First-principles data

Compound; Symmetry; Case; experiment; Method; Work function [eV]
NiSi; -; (001) film, about 8 Å thick, with Ge for the outermost Si; -; DFT-LDA; 4.48
CaF2-type NiSi2; -; (110) face, d_slab = 13.5 Å; NiSi2 (Fm-3m): work function = 5.03 eV; r2SCAN meta-GGA; 4.70
La3ScIn2; P-3m1, No. 164; (10-10) face, d_slab = 19.2 Å; -; DFT (PBE); 3.23
InBi; P4/nmm, No. 129; (100) face, d_slab = 9.9 Å; -; DFT (PBE); 3.96
Ge; Ia-3; (110) surface, 10.0 Å film, hydrogen-capped; -; DFT (PBE); 4.34
C11b NbSi2; I4/mmm; (100) surface, 6.6 Å film; NbSi2 (P6222): work function = 4.2 eV; r2SCAN meta-GGA; 4.35
NiPd; -; (110)-cut slab, approximately 8 Å thick, {100} in cubic notation; -; r2SCAN meta-GGA; 4.86
ordered In0.75Ga0.25Bi; I-42m, No. 121; (001) face, d_slab = 9.8 Å; -; r²SCAN+D3(BJ); 4.46
Ni2GeSi; Pmc21; (010) surface, 17.2 Å film; -; DFT (PBE); 4.32
YAlSi; Cmcm, No. 63; (100) face, d_slab = 8.0 Å; -; DFT (PBEsol); 3.58
NiAg2Cu2Al5; Cm; (010) surface, 4.1 Å film; -; DFT (PBEsol); 4.52
PdAuSn8; C222; (010) surface, 5.9 Å film; -; WC; 4.25
ZrAgZnC2; I-4m2, No. 119; (100) face, d_slab = 4.1 Å; -; DFT (PBE); 3.40
Ti2Mo5; C2/m; (001) surface, 13.9 Å film; -; r2SCAN meta-GGA; 3.79
Au; Fm-3m; (111) surface, 11.7 Å film; work function = 5.18 eV ((111) face, Kelvin probe force spectroscopy); rSCAN; 5.26
TaW2S6; -; two-dimensional structure; -; r2SCAN meta-GGA; 5.96